First-principles data

r²SCAN+rVV10 predicts that orthorhombic Se₂Si has a calculated Kane energy of the transition across the least direct gap of 0.02 eV and a calculated height of the onset of absorption above the band gap of 0.84 eV. r2SCAN meta-GGA predicts that stannite-type Cu₂S₄SnZn has an energy of formation of -0.57 eV/atom. As measured, Cu2S4SnZn (I-4) has a formation enthalpy of -468 kJ/mol (at 298 K, by reaction calorimetry from simple sulphides). r²SCAN, static, by perturbation theory predicts that As₄B₅O₂₀Sb (I-4) has a largest static d for like polarisations of 4.21 pm/V and a powder-averaged static d of 3.08 pm/V. r²SCAN+rVV10 gives ZrBeSi (P63/mmc) a volume of 14.4 Å³/atom. r2SCAN meta-GGA gives H₂HgO₄P (P-1) an electronic permittivity by r2SCAN of 2.96. r2SCAN meta-GGA gives ScNbOs2 (Fm-3m) a volume of 16.1 Å³/atom. a calculation of effective masses (r²SCAN on HSE06's structure, without spin-orbit coupling) gives CaCdGe₂N₄ (I-4) a hole mass in the lightest direction of 2.37 mₑ, a hole mass in the heaviest direction of 2.78 mₑ, a holes' distance to the next band at their edge of 0.52 eV, an electrons' least distance to the next band, among the states near their edge of 2.12 eV and a holes' least distance to the next band, among the states near their edge of 0.24 eV. HSE06 hybrid DFT predicts that Br₃ITl₄ (Im-3m) has a calculated least direct gap of 2.26 eV. HSE06 hybrid DFT gives 2H-CuScO2 (P63/mmc) a calculated least direct gap of 3.75 eV. In experiments on CuScO2 (3-layer polytype, R-3m), the optical gap is 3.88 eV (powder, UV-vis absorption spectra). r²SCAN+rVV10 gives K11Na10Cl21 (Imm2) an energy of formation of -2.18 eV/atom. r²SCAN+rVV10 gives Cs2BiCl3F2 (Cmcm) an energy of formation of -2.24 eV/atom. r²SCAN+rVV10 gives NaWO3F (P21) a volume of 12.7 Å³/atom. r2SCAN meta-GGA predicts that GeLuPd (P-62m) has an energy of formation of -0.91 eV/atom. r²SCAN+rVV10 predicts that B₂F₇Rb (C2) has a volume of 15.1 Å³/atom. DFT (PBEsol) gives B₆C₃Nb₇ (Cmmm) a mean linear thermal expansion at 300 K in the full quasi-harmonic approximation by PBEsol of 5.4 10⁻⁶/K, a share of the other modes' expansion at 300 K that stiffening modes cancel, by PBEsol of 0.0 % and a thermal pressure coefficient from 300 to 1000 K by PBEsol of 5.86 MPa/K. HSE06 hybrid DFT predicts that F₅Ta (C2/m) has an energy of formation of -3.36 eV/atom. Experimentally, F5Ta (monoclinic, C2/m) has a formation enthalpy of -1904 kJ/mol.